Calculated properties

Within DFT (PBEsol), the (110) surface plane of intermetallic RuPt4 (No. 139) (7.8 Å thick) is found to have a density of states within about 0.2 eV of the Fermi energy of 1.422 states/eV per atom.
Pd2Ni5IrSi8 (palladium nickel iridium silicide) (No. 8) was studied in DFT (PBE) (remark: doubtful: it includes the strain energy of another functional's geometry), where its formation energy referenced to the Pm phases of PdNi3Si4 and PdIr3Si4 equals -2.02 meV atom⁻¹.
Within DFT (PBE), a freestanding sheet of SnGeSe2 (No. 26) (layer count 2) (remark: doubtful) is found to have an electron affinity χ of 3.28 eV.
The (001) surface plane of intermetallic Ni2Cu3 (No. 12) (11.8 Å thick) was studied in r2SCAN meta-GGA, where its density of states within about 0.2 eV of the Fermi energy equals 0.935 states/eV per atom.
Within r2SCAN meta-GGA, an In dopant on an Al site in CuGaAl4O8 (copper gallium aluminum oxide) (No. 216) (substituted fraction x = 1/8) is found to have a density of states within about 0.4 eV of the Fermi energy of 0.035 states/eV per atom.
The (11-20) surface plane of AlB2-type HfB2 (10.9 Å thick) was studied in DFT (PBEsol), where its density of states within about 0.2 eV of the Fermi energy equals 0.424 states/eV per atom.
Within DFT (PBE), the (110) surface plane of Heusler TiRu2Al (No. 225) (17.0 Å thick) is found to have a calculated E_gap of 0.00 eV.
Within r²SCAN+rVV10, the (11-20) surface plane of MgZnTe2 (magnesium zinc telluride) (No. 156) (11.2 Å thick) (remark: doubtful: it includes the strain energy of another functional's geometry) is found to have a surface energy per unit area of 0.38 J/m².
Within DFT (PBEsol), the (100) surface of Zn5S2Se2Te (Imm2) (8.0 Å film) is found to have an electron affinity χ of 3.71 eV.
The (001) surface of Na4ZnCdS4 (I222) (5.4 Å film) was studied in r2SCAN meta-GGA, where its mean NN distance equals 2.577 Å, its separation of the film's two opposite outermost atomic planes equals 2.842 Å and its shortest interatomic distance equals 2.399 Å.
Within DFT (PBE), KInTe2 (potassium indium telluride) (No. 140) is found to have a volume of 35.9 A^3/atom. In the lab, it shows a volume of 33.53 Å³/atom (diffraction).
The (11-20) surface of In5P4As (R3m) (4.2 Å film) was studied in DFT-LDA, where its ionisation energy equals 5.50 eV.